Calculated properties

We ran HISS+SOC on AgHg2GaS4 in I-42m (+2% biaxial strain in the (001) plane, other dimensions held) (remark: without LO-TO splitting) and found that its ω_max(Γ) is 337 1/cm. When Hf4AuSiC2 in P-6m2, hexagonal is calculated with PET-MAD-S 1.6 (machine-learned potential), the elastic constant C44 is 78.57 GPa, the polycrystalline Poisson's ratio ν (Hill average) is 0.295, the polycrystalline P-wave velocity is 4.466 km s⁻¹, the polycrystalline transverse sound velocity is 2.408 km s⁻¹ and the Debye temperature from elastic constants is 318.2 K. We ran r²SCAN+SOC on YRuCu in Imma and found that its formation enthalpy is -0.30 eV per atom. We ran EAM (force field) on β-cobalt aluminide ((111) in-plane biaxial strain of +2%) (remark: without LO-TO splitting) and found that its ω_max(Γ) is 303 1/cm. We ran DFT (r2SCAN) on Ga3AlP4 in P-4m2, tetragonal ((001) in-plane biaxial strain of +0.75%) and found that its strain energy is 1.002 meV/atom and its average of the two in-plane principal stresses (tension taken as positive) is 1.103 GPa. We ran DFT-PBEsol on PbSi5C6 in Pmm2, orthorhombic and found that its bulk modulus B_0 is 196 GPa. We ran GW (G0W0@PBE) on beta-NaS in P63/mmc (+1% biaxial strain in the (0001) plane) and found that its computed direct band gap is 3.009 eV. When Mg3Ti4Al in P4/mmm, tetragonal is calculated with optB86b-vdW, the mean density of states in a window of roughly ±0.2 eV centred on E_F is 0.896 states/eV per atom. We ran DFT (LDA) on BaAu2Te2 in I4/mmm and found that its formation enthalpy is -0.61 eV per atom. When Ba2GeTe4 in P21/m, monoclinic is calculated with hybrid DFT (HSE06) (remark: without LO-TO splitting), the ω_max(Γ) is 241 1/cm. When MgHg2Zn3S6 in P3m1, trigonal is calculated with DFT-PBEsol (remark: without LO-TO splitting), the ω_max(Γ) is 381 1/cm. We ran DFT (r2SCAN) on Sr2SiF8 in C2/m (+3% uniaxial strain along [001], other dimensions held) and found that its computed band gap E_g is 7.44 eV. We ran DFT-PBEsol on KMnS2 in I-4m2, tetragonal (remark: not the ground state; without LO-TO splitting) and found that its ω_max(Γ) is 332 1/cm. We ran rVV10 on TiSn2Se6 in C2/m, monoclinic (uniaxial strain ∥ [010]: -3.6%) and found that its atomic volume is 25.6 Å³/atom. We ran DFT-PBEsol on ScRh2NiB in P4/mmm, tetragonal ((110) in-plane biaxial strain of -1.5%) and found that its computed band gap E_g is 0.00 eV. When Hf2Mo2C3 in I4/mmm, tetragonal is calculated with DFT (r2SCAN), the lattice constant a is 4.529 angstrom, the lattice parameter c is 8.585 angstrom, the crystal density is 11.03 g/cc and the avg. NN distance r_NN is 2.150 angstrom. We ran DFT (r2SCAN) on In2Al2N3Sb in Cm, monoclinic (remark: without LO-TO splitting) and found that its ω_max(Γ) is 812 1/cm. When NiPd3In4 in Im-3m is calculated with PET-OMAD-S (machine-learned potential), the atomic volume is 16.7 Å³/atom. We ran HSE06+D3(BJ) on SbPTeSe2 in Cm (remark: doubtful: it includes the strain energy of another functional's geometry) and found that its formation enthalpy is -0.02 eV per atom. When ZrTiIr6 in P4/mmm is calculated with DFT (LDA) (remark: doubtful: it includes the strain energy of another functional's geometry), the formation enthalpy is -0.71 eV per atom. We ran hybrid DFT (HSE06) on VW3 in Immm, orthorhombic (remark: doubtful: it includes the strain energy of another functional's geometry) and found that its formation enthalpy is -0.10 eV per atom. We ran PET-OMAD-S (machine-learned potential) on CaLa2Hg3 in P4/mmm, tetragonal (remark: without LO-TO splitting) and found that its ω_max(Γ) is 156 1/cm. We ran DFT-PBEsol on VCo3Al2 in P4/mmm, tetragonal (uniaxial strain ∥ [001]: -1.2%) and found that its lattice constant a is 2.835 angstrom, its lattice parameter c is 8.518 angstrom, its crystal density is 6.834 g/cc, its avg. NN distance r_NN is 2.440 angstrom, its min. Co–1NN distance is 2.433 angstrom and its maximum first-shell bond length around cobalt is 2.879 angstrom. We ran HSE06+D3(BJ) on Na2ThCl6 in P-31m, trigonal and found that its atomic volume is 27.4 Å³/atom. We ran Tersoff (force field) on GeSi4 in I-4m2, tetragonal (at 0.5 gigapascals) (remark: without LO-TO splitting) and found that its ω_max(Γ) is 528 1/cm. When Cs3Li2Br5 in Imm2 is calculated with MS-PBEl, the computed direct band gap is 5.001 eV. When cuprite copper(I) oxide ((110) in-plane biaxial strain of +2%) is calculated with DFT-PBEsol (remark: without LO-TO splitting), the ω_max(Γ) is 654 1/cm. Experiment gives unstrained Cu2O (cuprite, Pn-3m) a highest zone-centre phonon of 605 cm⁻¹ (single crystal, infrared reflectance with Kramers-Kronig transformation). When SnPtS4 in P-3m1, trigonal (uniaxial strain ∥ [1-100]: +4.5%) is calculated with PET-OMat-S+D3(BJ) (machine-learned potential), the atomic volume is 20.0 Å³/atom. When GaPSSe3 in P1 (+1.5% biaxial strain in the (001) plane) is calculated with AM05, the atomic volume is 26.2 Å³/atom. When NbAg4 in I4/m, tetragonal is calculated with hybrid DFT (HSE06), the mean density of states in a window of roughly ±0.4 eV centred on E_F is 0.613 states/eV per atom and the ω_max(Γ) of the simulation cell is 179.8 1/cm. We ran PET-MAD-S 1.6 (machine-learned potential) on LaAlF6 in Fm-3m, cubic (remark: without LO-TO splitting) and found that its ω_max(Γ) is 627 1/cm. We ran TASK on Hg2AtBr3 in Cm, monoclinic and found that its electron effective mass is 1.07 m₀.